Formula & Space group & System & Theory & Average volume per atom [Å³ per atom] & experiment \\
\hline
kesterite Cu2ZnSnSe4 & I-4 & - & DFT (LDA) & 22.1 & Cu2ZnSnSe4 (I-42m): volume = 22.93 Å³/atom (diffraction) \\
VInPF6 & P3 & - & hybrid DFT (HSE06) & 23.6 & - \\
SiGe & R-3m & +1.5% equibiaxial strain in (0001) & WC & 21.9 & - \\
Ba2AgCu2 & R-3m & - & DFT (r2SCAN) & 33.4 & - \\
La2Ru4ZnSn3 & P-4m2 & - & DFT (r2SCAN) & 21.3 & - \\
CsCu4P3 & R-3m & - & SCAN+rVV10 & 18.1 & - \\
Na2SiN2 & C2/m & - & GAM & 16.6 & - \\
BaCd2P2 & P-3m1 & - & DFT-PBEsol & 24.8 & - \\
Zn3GeN & Pm-3m & - & PET-MAD-S 1.6 (machine-learned potential) & 14.1 & - \\
IrIn2 & C2/m & - & DFT (r2SCAN) & 20.2 & - \\
Pd3NiSi2 & P-4m2 & - & DFT (r2SCAN) & 14.6 & - \\
NaLi3Se2 & P-4m2 & - & PBEsol+D3 & 19.1 & - \\